formula & space group & system & theory & remark & result & experiment \\
\hline
indium telluride InTe & - & sheet, keeping the InSe lattice & LAK & - & computed lowest direct bandgap 2.377 eV & - \\
ordered NiGe$_{0.125}$Si$_{0.875}$ & Pm, No. 6 & +1.5% [100] uniaxial strain & PBE & - & V/N 12.5 Å³ per atom & - \\
silver cobalt chromium oxide AgCoCrO$_4$ & Imma, No. 74 & - & PBE+U & - & V/N 11.8 Å³ per atom & - \\
breithauptite (NiSb) & P6$_3$/mmc, No. 194 & -2% [0001] uniaxial strain & LDA & - & wavenumber of the lowest-lying optical phonon at the Brillouin zone centre (negative if imaginary) 135.2 cm^-1 & - \\
Ag3VO4 & C2/c & -1.5% biaxial strain in the (001) plane & PBEsol & - & electron effective mass m* 1.27 m0 & - \\
K$_2$As$_2$SnS$_6$ & P-3, No. 147 & +1.5% [11-20] uniaxial strain & PET-OMat-S (machine-learned potential) & - & V/N 27.0 Å³ per atom & unstrained K2As2SnS6 (P-3): volume = 25.59 Å³/atom (293 K, diffraction) \\
orthorhombic Re₂RuPtSi₂ & Pmn2₁ & +0.8% biaxial strain parallel to (010) & MACE-MPA-0 (machine-learned potential) & - & V/N 13.8 Å³ per atom & - \\
In2GaNAs2 & P3m1 & at 3 GPa & PBE & - & change in cell volume -4.796 % & - \\
TiGe3O8 & C2/m & -1% biaxial strain in the (010) plane & r2SCAN & - & cell length a 8.825 Å; unit cell dimension b 5.855 Å; c 4.416 Å; mass per unit volume 5.731 g/cm³; mean nearest-neighbor separation 1.888 Å; shortest bond length from O to its first coordination sphere 1.878 Å & - \\
SbGaSe2Te & R3m & - & PBE+D3(BJ) & - & cell length a 4.000 Å; c 27.76 Å; mass per unit volume 6.176 g/cm³; mean nearest-neighbor separation 2.763 Å & - \\
aluminum indium gallium nitride AlIn$_2$Ga$_3$N$_6$ & Cm, No. 8 & +1.5% [100] uniaxial strain & PET-OMAD-S (machine-learned potential) & - & ΔE vs. the undeformed cell 1.864 meV per atom; σ (uniaxial, tension positive) 3.197 GPa & - \\
Cd$_2$Zn$_2$Se$_3$Te & P3m1, No. 156 & - & TASK & - & hole effective mass (harmonic mean over directions) 0.346 m0 & - \\
gold bismuth sulfide AuBiS$_4$ & P2/m, No. 10 & - & PBEsol & - & V/N 22.8 Å³ per atom & - \\
strontium calcium titanium oxide SrCaTi$_2$O$_6$ & Cmmm, No. 65 & - & RPBE+U & - & V/N 12.3 Å³ per atom & - \\
BiSb5Se9 & - & sheet & HSE06@PBE & - & computed lowest direct bandgap 1.272 eV & - \\
GeSi5N8 & Pm & +2% biaxial strain in the (001) plane & PBEsol & - & longest Ge–X distance (X = first-shell neighbor) 1.848 Å; strain along the (001) plane normal -1.506 % & - \\
SiO$_2$ & I4$_1$/amd, No. 141 & - & vdW-DF & - & formation enthalpy -2.51 eV per atom & SiO2 (low quartz (α-quartz), P3121): formation enthalpy = -910.9 kJ/mol (298 K) \\
Tl$_2$SiF$_6$ & Fm-3m, No. 225 & - & PBEsol & doubtful & low-frequency dielectric constant 19.5 & - \\
potassium lithium niobium oxide KLiNb$_2$O$_6$ & R3, No. 146 & - & PBE & - & formation enthalpy -2.57 eV per atom & - \\
scandium indium oxide ScIn$_3$O$_6$ & R3, No. 146 & -3% [0001] uniaxial strain & PBEsol & - & computed lowest direct bandgap 2.263 eV & - \\
hafnium titanium selenide Hf$_2$TiSe$_6$ & P-3m1, No. 164 & (11-20) biaxial strain, ε$_∥$ = +2.4%, ε$_⊥$ = 0 & LDA & doubtful & average DOS within approximately ±0.2 eV of the Fermi level 0.149 states/eV per atom & - \\
LiCaP & P-62m & - & HSE06@PBE & - & computed lowest direct bandgap 2.351 eV & - \\
niobium vanadium oxide Nb$_3$VO$_8$ & C2/m, No. 12 & - & WC & - & formation enthalpy -2.74 eV per atom & - \\
SnGeSb$_4$Te$_8$ & - & sheet, uniaxial ΔL/L$_0$ = +1.6% along the in-plane direction orthogonal to a shortest lattice vector & HSE06 & doubtful: the k-points may have missed a band edge, or a crossing of bands & computed electronic band gap 0.27 eV & - \\
strontium titanium ruthenium oxide Sr$_2$TiRuO$_6$ & P4/mbm, No. 127 & -1% isotropic strain within the (001) plane & PBE & - & strain along the (001) plane normal 0.742 % & - \\
Ga2ScAlO6 & P1 & - & LDA & - & hole effective mass (harmonic mean over directions) 3.783 m0 & - \\
indium antimonide InSb & P6$_3$/mmc, No. 194 & - & revTPSS & - & formation enthalpy 0.04 eV per atom & InSb (zincblende, F-43m): formation enthalpy = -30.5 kJ/mol, or -0.158 eV/atom (300 K) \\
hafnium vanadium sulfide HfVS$_4$ & - & sheet, uniaxial strain of +1.6% in the sheet plane, transverse to the shortest primitive vector, no Poisson relaxation & PBE & - & WF 5.97 eV & - \\
CaSrPBr & P4/mmm, No. 123 & - & WC & - & V/N 27.7 Å³ per atom & - \\
lead tin titanium oxide Pb$_2$SnTiO$_6$ & R3m, No. 160 & - & PBEsol & - & wavenumber of the lowest-lying optical phonon at the Brillouin zone centre (negative if imaginary) -101.0 cm^-1; direction-averaged optical dielectric constant 6.759; direction-averaged n(0) 2.600; n$_e$ − n$_o$ -0.032 & - \\
Zr$_3$GeO$_8$ & P-43m, No. 215 & - & PBEsol & - & θ$_D$ from elastic constants 602.5 K & - \\
HFeO$_2$ & Cmcm, No. 63 & - & PET-OMat-S (machine-learned potential) & - & V/N 9.1 Å³ per atom & HFeO2 (Cmc21): volume = 9.31 Å³/atom (diffraction) \\